Simulation summary

Compound & Symmetry & measured & Functional & Mean atomic volume [A^3/atom] \\
\hline
Zr-Ru compound ZrRu3 & Pm-3m & - & PET-OMat-S (machine-learned potential) & 16 \\
NaCl-type ScSb & - & volume = 25.14 Å³/atom (diffraction) & r²SCAN & 25 \\
LuRu2Sn & Fm-3m & - & LDA & 16 \\
Nb-Ti-Mo compound NbTiMo2 & Fm-3m & - & LAK & 17 \\